DFT results

## cubic boron phosphide
PET-OMAD-S (machine-learned potential) results
volume per atom: 11.5 A^3/atom
observed: volume 11.77 Å³/atom (diffraction)

## TaWTi2 in F-43m, No. 216
SevenNet-l3i5 (machine-learned potential) results
volume per atom: 17.0 A^3/atom